Computed values

- TaNb10 in C2/m: PET-OMat-S (machine-learned potential) volume 18.3 Å³ per atom
- C5FeO5 in #15, at p = 2 GPa: r2SCAN+D3(BJ) volume 13.3 Å³ per atom; vs lab value: C5FeO5 (C2/c) at ambient pressure: volume 16.01 Å³/atom (diffraction)